{"compound": "tetragonal Mn2FeCoNi12", "space_group": "I4/mmm", "method": "PBEsol", "unit-cell parameter a [Å]": 4.937, "lattice parameter c [Å]": 14.03, "ρ [g/cm^3]": 9.025, "mean nearest-neighbour (NN) spacing [Å]": 2.452}
{"compound": "tetragonal Ti3Zn5", "space_group": "P4/mmm", "method": "PBEsol", "remark": "doubtful", "total magnetic moment per atom [μB per atom]": 0.07}
{"compound": "Sc4IrPtGa2", "space_group": "R-3m", "system": "-0.8% biaxial strain in the (0001) plane", "method": "AM05", "N(E) within ~0.2 eV of EF [states/eV per atom]": 0.492}
{"compound": "monoclinic NaCrSe2", "space_group": "C2/m", "measured": "NaCrSe2 (R-3m): saturation moment per atom 0.75 μB (single crystal, in a saturating field, 2 K, SQUID magnetometry)", "method": "r²SCAN", "remark": "not the ground state", "total magnetic moment per atom [μB per atom]": 0.00}
{"compound": "hexagonal Ga3V3N8", "space_group": "P-6", "system": "+1% (0001) biaxial strain", "method": "PBEsol", "unit-cell parameter a [Å]": 8.219, "lattice parameter c [Å]": 3.113, "ρ [g/cm^3]": 4.323, "mean nearest-neighbour (NN) spacing [Å]": 1.796, "shortest Ga–neighbor distance in the first coordination shell [Å]": 1.845, "distance from gallium to the furthest atom in its first coordination sphere [Å]": 2.002}
{"compound": "cubic OsGe", "space_group": "P213", "method": "HSE06", "calculated lowest direct bandgap [eV]": 1.023}
{"compound": "cubic LiBaH3", "space_group": "Pm-3m", "method": "PBE", "calculated bandgap [eV]": 2.20}
{"compound": "CoPtNi6Si4", "space_group": "Pm", "method": "PBE", "unit-cell parameter a [Å]": 5.139, "unit cell dimension b [Å]": 3.721, "lattice parameter c [Å]": 7.237, "ρ [g/cm^3]": 8.621, "mean nearest-neighbour (NN) spacing [Å]": 2.324, "conventional-cell β [deg]": 90.31}
{"compound": "hcp Nb", "measured": "Nb (Im-3m): volume 18.07 Å³/atom (diffraction)", "method": "r²SCAN", "V/N [A^3/atom]": 18.6}
{"compound": "hexagonal WNbTe4", "space_group": "P-6m2", "method": "PW91", "N(E) within ~0.2 eV of EF [states/eV per atom]": 0.574}
{"compound": "ScLuAlInO6", "space_group": "R3", "method": "SevenNet-0 (machine-learned potential)", "remark": "without LO-TO splitting", "highest Γ-point phonon frequency [1/cm]": 617}
{"compound": "B1 ZrN", "measured": "C44 138 GPa (rock salt), Poisson's ratio 0.22 (sound velocity), Debye temperature 515 K (calorimetric, heat capacity)", "method": "PBEsol", "elastic stiffness coefficient c44 [GPa]": 122.4, "ν_VRH": 0.255, "isotropic aggregate VP [km s⁻¹]": 8.125, "speed of sound (shear waves, polycrystal) [km s⁻¹]": 4.660, "θD from the mean sound velocity [K]": 675.0}
{"compound": "orthorhombic Sr2BiTaO6", "space_group": "Pmm2", "method": "PBE", "hole effective mass (harmonic mean over directions) [m₀]": 1.176}
{"compound": "hexagonal NbSSe", "space_group": "P-6m2", "method": "r²SCAN", "N(E) within ~0.2 eV of EF [states/eV per atom]": 0.870}
{"compound": "β-V2H", "space_group": "C2/m", "system": "+2% (001) biaxial strain", "method": "PET-OMAD-S (machine-learned potential)", "V/N [A^3/atom]": 9.5}
{"compound": "2H-WTe2", "space_group": "P63/mmc", "method": "rev-vdW-DF2", "mean nearest-neighbour (NN) spacing [Å]": 2.738, "unit-cell parameter a [Å]": 3.546, "avg. NN distance at the Te site (3 neighbors) [Å]": 2.738}
{"compound": "wurtzite AlSb", "space_group": "P63mc", "system": "started as Cmc21", "measured": "AlSb (F-43m): volume 28.86 Å³/atom (diffraction)", "method": "PBEsol", "V/N [A^3/atom]": 30.2}
{"compound": "hexagonal ZnTe", "space_group": "P6422", "measured": "ZnTe (cubic, F-43m): density 5.72 g/cm³ (298 K)", "method": "PBE", "unit-cell parameter a [Å]": 4.349, "lattice parameter c [Å]": 9.770, "ρ [g/cm^3]": 6.008, "mean nearest-neighbour (NN) spacing [Å]": 2.716}
{"compound": "rhombohedral Fe2O3", "space_group": "R-3c", "system": "uniaxial [1-100] strain of +1.5%", "measured": "unstrained Fe2O3 (R-3c): volume 10.06 Å³/atom (diffraction)", "method": "PBE", "V/N [A^3/atom]": 8.8}
{"compound": "monoclinic WMoN2", "space_group": "C2/m", "method": "PET-MAD-S 1.6 (machine-learned potential)", "remark": "without LO-TO splitting", "highest Γ-point phonon frequency [1/cm]": 634}
{"compound": "WSeTe", "system": "2D sheet, biaxial strain ε∥ = +4.5%", "method": "PBEsol", "remark": "doubtful", "E_vac − E_CBM [eV]": 3.85}
{"compound": "cubic Te", "space_group": "Pm-3m", "system": "at p = 4 GPa", "measured": "Te (P3121) at ambient pressure: volume 34.00 Å³/atom (diffraction)", "method": "PBEsol", "V/N [A^3/atom]": 29.3}
{"compound": "h-BN", "space_group": "P63/mmc", "system": "+1.5% biaxial strain in the (0001) plane", "measured": "unstrained BN (h-BN, P63/mmc): band gap 5.97 eV (approximate)", "method": "LDA", "calculated bandgap [eV]": 3.28}
{"compound": "Li2TiTa", "space_group": "Pmm2", "system": "on the lattice of Li2ScTa", "method": "RPBE", "calculated bandgap [eV]": 0.00}
{"compound": "33R-SiC", "space_group": "R3m", "system": "-1.6% uniaxial strain along [0001]", "measured": "unstrained SiC (P3m1): volume 10.35 Å³/atom (diffraction)", "method": "PET-OMAD-S+D3(BJ) (machine-learned potential)", "V/N [A^3/atom]": 10.0}
{"compound": "NbWReS6", "system": "2D sheet, uniaxial strain of +0.5% in the sheet plane, transverse to the shortest primitive vector", "method": "LDA", "calculated lowest direct bandgap [eV]": 1.352}
{"compound": "orthorhombic Cu5NiSn2", "space_group": "Pmm2", "system": "uniaxial [010] strain of -1.6%", "method": "SevenNet-0 (machine-learned potential)", "V/N [A^3/atom]": 14.0}
{"compound": "cubic Pb2BiTaO6", "space_group": "Fm-3m", "method": "PW91", "V/N [A^3/atom]": 15.8}
{"compound": "monoclinic TaSbO5", "space_group": "P2/m", "system": "+0.8% (001) biaxial strain", "method": "PBE", "E_strain [meV/atom]": 1.943, "mean in-plane stress (negative in compression) [GPa]": 2.913}
{"compound": "trigonal GeSi3", "space_group": "P3m1", "system": "at p = 4 GPa", "method": "Tersoff (force field)", "V/N [A^3/atom]": 19.8}
{"compound": "trigonal CdZnTe2", "space_group": "P3m1", "system": "+0.8% (0001) biaxial strain", "method": "HSE06@PBE", "calculated lowest direct bandgap [eV]": 1.653}
{"compound": "monoclinic YSc3AlN5", "space_group": "Cm", "system": "(010) in-plane biaxial strain of +1%, no out-of-plane cell relaxation", "method": "PBEsol", "calculated lowest direct bandgap [eV]": 0.903}